Computed values

SevenNet-0 (machine-learned potential) predicts that gamma-AlH3 (uniaxially strained by +1% along [100]) has a volume of 9.8 Å³ per atom. Experimentally, unstrained AlH3 (Pnnm) has a volume of 9.52 Å³/atom (293 K, diffraction).